DFT results

Zn2SnGeO6 (#146) by GGA-PBE → lattice constant a 5.223 Å, lattice constant c 14.11 Å, density 6.248 g/cm³, mean distance to the nearest neighbour 1.971 Å
matlockite-type CaFCl by MACE-MPA-0 (machine-learned potential) → lowest optical phonon at the zone centre (negative if imaginary) 125.5 cm⁻¹
Au4PbSiP4 (#38) by PET-OMat-S (machine-learned potential) (remark: without LO-TO splitting) → highest zone-center phonon frequency 504 cm-1
WTe2, nanosheet, -0.8% equibiaxial in-plane strain by GGA-PBE → theoretical band gap 1.2 eV
ScGaS2Se (P2/m) by r2SCAN+rVV10 (remark: doubtful: so small a gap may close between the k-points) → theoretical band gap 0.1 eV
Fe9PtPd2 (#123) by MACE-MPA-0 (machine-learned potential) → volume 13 Å³/atom
LiSr3IrO6 (#167), ε_biax = -0.5% in the (0001) plane by GGA-PBE → density of states within about 0.4 eV of the Fermi level 0.368 states/eV per atom, spin polarisation near the Fermi level -58.12 %, largest spin moment on one atom 1.086 μB
Cu2SBr2 (#47) by DFT-LDA → formation energy -0.4 eV/atom
Hf3Ti3N4 (#155), at a pressure of 16 GPa by vdW-DF-cx → theoretical band gap 0.0 eV
SnO (#31) by rVV10 → shear modulus (Hill average) 11.90 GPa, Young's modulus (Hill average) 29.89 GPa, Poisson's ratio (Hill average) 0.256
Ba3HfSn2O9 (#65) by MACE-MPA-0 (machine-learned potential) → bulk modulus 139 GPa
HfCo5NiGe6 (Cmm2), +1.5% uniaxial strain along [100] by SevenNet-l3i5 (machine-learned potential) → energy relative to the unstrained cell 1.461 meV/atom, uniaxial stress, positive in tension 2.338 GPa
SiGe (#53) by GGA-PBEsol → lowest optical phonon at the zone centre (negative if imaginary) 70.36 cm⁻¹
monoclinic Li2MnO3, under uniaxial strain of -1.5% in the [100] direction by GGA-PBEsol (remark: not the ground state) → lattice constant a 4.820 Å, lattice constant b 8.496 Å, lattice constant c 4.977 Å, density 4.025 g/cm³, mean distance to the nearest neighbour 1.931 Å, shortest distance from O to its first shell of neighbours 1.886 Å; vs observed: Li2MnO3 (C2/m): a = 4.937, b = 8.532, c = 5.03 Å (diffraction, on the paper's own axes); unstrained Li2MnO3 (monoclinic C/2m, C2/m): density 3.868 g/cm³ (powder, pycnometry)
ScInSi2O7 (#5) by GGA-PBE → lowest optical phonon at the zone centre (negative if imaginary) 126.5 cm⁻¹
HgCd4Te5 (I-4) by vdW-DF-cx → theoretical band gap 0.3 eV; vs observed: HgCd4Te5 (alloy, F-43m): band gap 1.05 eV (300 K, optical transmission)
SnGe (P-6m2), +3% biaxial strain in the (11-20) plane by PET-OMat-S (machine-learned potential) → energy relative to the unstrained cell 15.43 meV/atom, mean in-plane stress, positive in tension 2.658 GPa
Ba3WS6 (#225) by GGA-PBE → volume 29 Å³/atom
alpha-quartz SiO2 (P3221), +3.6% biaxial strain in the (0001) plane, other dimensions held by r2SCAN+D4 → theoretical band gap 6.4 eV; vs observed: unstrained SiO2 (quartz, P3121): band gap 9.0 eV (approximate)
Bi2NiAlO6 (#146) by GGA-PBEsol → density 8.917 g/cm³, mean distance to the nearest neighbour 2.001 Å, lattice constant a 5.408 Å, lattice constant c 13.23 Å, mean distance from the Ni site to its 6 nearest neighbours 1.961 Å
Ag2Ni3P (#166) by PET-OMat-S (machine-learned potential) (remark: without LO-TO splitting) → highest zone-center phonon frequency 336 cm-1
Mg2Zn3O5 (C2/m) by GGA-PBE → volume 10 Å³/atom
monoclinic AlNbO4, shear strain of +5.4% between the [001] and [010] directions by GGA-PBEsol (remark: doubtful) → hole mass (harmonic mean over directions) 2.737 m_e
TaWAl6 (#123) by GGA-PBEsol → volume 15 Å³/atom
WMoS4 (#187) by PBE+D3(BJ) → volume 17 Å³/atom
Sc2TaNbO8 (P2) by r2SCAN meta-GGA → theoretical smallest direct gap 4.154 eV
Ni3Al4 (C2/m), -1% uniaxial strain along [001] by DFT-LDA → theoretical band gap 0.0 eV
ceria (CeO2) by GGA-PBEsol → volume 13 Å³/atom; vs observed: volume 13.18 Å³/atom (298 K, diffraction)
Al2PAs (#160), under uniaxial strain of +1.5% in the [0001] direction by GGA-PBE → energy relative to the unstrained cell 2.054 meV/atom, uniaxial stress, positive in tension 1.985 GPa
NaLaHf2O6 (#123) by r2SCAN meta-GGA → theoretical band gap 4.1 eV
NaBiTi2O6 (#146), under uniaxial strain of +1.6% in the [0001] direction by r2SCAN meta-GGA → energy relative to the unstrained cell 1.517 meV/atom, uniaxial stress, positive in tension 2.564 GPa
MnP-type PtGe (#62), under uniaxial strain of -1% in the [010] direction by GGA-PBE → longest distance from Pt to its first shell of neighbours 3.028 Å, mean transverse strain 0.385 %